Crystal	Space group	System	expt.	Functional	Remark	Result
wurtzite cadmium selenide	-	-0.8% equibiaxial strain in (11-20)	-	bond-order (force field)	-	E_strained − E_unstrained 0.798 meV per atom; mean biaxial stress (tension positive) -0.655 GPa
B2AsN	R3m	-	-	DFT (r2SCAN)	-	crystal density 4.693 g cm⁻³; mean NN distance 1.722 Å; lattice parameter a 3.033 Å; c-axis lattice parameter 29.45 Å; average distance from the N site to its 4 nearest neighbors 1.753 Å
ordered TiGe0.25Si1.75	C2	-	-	DFT (r2SCAN)	-	minimum first-shell distance around Si 2.496 Å; distance from silicon to the furthest atom in its first coordination sphere 3.233 Å
chalcopyrite-type zinc tin phosphide	-	-	-	DFT (LDA)	-	electron band mass 0.07 m0
K4PbP2 (potassium lead phosphide)	R-3m	with the lattice vectors of K4HgP2	-	DFT-PBEsol	-	DOS near EF (about ±0.2 eV) 0.869 states/eV per atom
MnCoPt3Ni3 intermetallic	P-4m2	-2.25% equibiaxial strain in (001)	-	DFT-PBEsol	-	total magnetic moment per atom 0.00 μ_B/atom
GeSi2N4	P21/m	-1% equibiaxial strain in (010)	-	DFT-PBEsol	-	atomic volume 10.9 A^3/atom
WMoIrPt	Pmm2	-	-	DFT-PBEsol	-	DOS near EF (about ±0.2 eV) 0.505 states/eV per atom; mean Fermi speed 5.288 10⁵ m/s; Drude plasma energy ħω_p averaged over directions 5.434 eV; bulk resistivity × MFP, directional mean 9.977 10⁻¹⁶ Ω m²
ordered In0.5Al0.5P	P-4m2	-0.5% equibiaxial strain in (001)	-	CHGNet 0.3.0+D3(BJ) (machine-learned potential)	-	E_strained − E_unstrained 0.110 meV per atom; mean biaxial stress (tension positive) -0.155 GPa
Ba2CoMoO6 (barium cobalt molybdenum oxide)	Fm-3m	+2% (001) biaxial strain, out-of-plane dimension fixed	-	DFT-PBEsol	-	total magnetic moment per atom 0.30 μ_B/atom
BN	F-43m	+3% uniaxial strain along [111], other dimensions held	unstrained BN (zinc blende, F-43m): highest zone-centre phonon = 1055 cm⁻¹ (UV Raman)	CHGNet 0.3.0 (machine-learned potential)	without LO-TO splitting	ω_max(Γ) 757 1/cm
LaLuAl2O6 (lanthanum lutetium aluminum oxide)	I-42m	-1.5% equibiaxial strain in (001)	-	DFT-PBE	-	lattice parameter a 5.213 Å; c-axis lattice parameter 7.651 Å; crystal density 7.407 g cm⁻³; mean NN distance 1.997 Å; minimum first-shell distance around Al 1.894 Å; distance from aluminum to the furthest atom in its first coordination sphere 1.913 Å